Calculated properties

Sr$_{2}$CoZnO$_{2}$Se$_{2}$ in P3m1, #156 was studied in PBEsol (remark: not the ground state), where its formation energy equals -1.63 eV/atom.
Cd$_{3}$ZnS$_{3}$Se in R3m, #160 was studied in PET-OMat-S (machine-learned potential), where its formation energy equals -0.66 eV/atom.
When unstrained SrFeO3 (cubic perovskite, Pm-3m) is measured, the highest zone-centre phonon is 559 cm⁻¹ (300 K, far-infrared ellipsometry). Within MACE-MPA-0 (machine-learned potential), cubic SrFeO$_{3}$ (uniaxial strain ε = +3% along [001]) (remark: without LO-TO splitting) is found to have a highest zone-center phonon of 429 cm-1.
Within HSE12, HfTiN2O in I4mm (+1.6% biaxial strain in the (110) plane, other dimensions held) is found to have a calculated band gap of 2.48 eV.
Measurements on SnS2 (P-3m1) find an electron mobility of 18 cm²/(V s) (Hall mobility, n-type). 2H-SnS2 in P-3m1 (+2.4% shear strain between [0001] and [11-20]) was studied in PBEsol on HSE06 bands + spin-orbit coupling, where its electron mobility at 300 K (mean over directions) equals 52.84 cm²/(V s).
Co$_{5}$In$_{3}$ intermetallic in Im$\bar{3}$m, #229 was studied in WC, where its magnetic moment equals 0.67 μB/atom.
Within HSE06, Fr$_{2}$KH$_{3}$ (francium potassium hydride) in I4/mmm, #139 is found to have a calculated smallest direct gap of 3.162 eV.
Mg2CaBN3 in P63/mmc (-0.5% biaxial strain in the (0001) plane) was studied in HSE06, where its calculated smallest direct gap equals 1.992 eV, its energy relative to the unstrained cell equals 0.423 meV/atom and its mean in-plane stress, positive in tension equals -0.957 GPa.
Within PBEsol, Sr$_{2}$ZnPbS$_{4}$ (strontium zinc lead sulfide) in P2/m, #10 is found to have a lowest optical phonon at the zone centre (negative if imaginary) of -98.40 cm⁻¹, a mean electronic relative permittivity of 7.288 and a long-wavelength refractive index (mean over directions) of 2.700.
Within r2SCAN, Pt$_{3}$S$_{2}$Se$_{4}$ in Cm, #8 (remark: doubtful: the gap is so narrow that the bands may be crossed or inverted) is found to have a calculated band gap of 0.11 eV.
LaTiAs$_{2}$ (lanthanum titanium arsenide) in R$\bar{3}$m, #166 was studied in HSE06, where its calculated band gap equals 0.00 eV.
Within r²SCAN+D4, LiAlS2 in R-3m is found to have a formation energy of -1.28 eV/atom.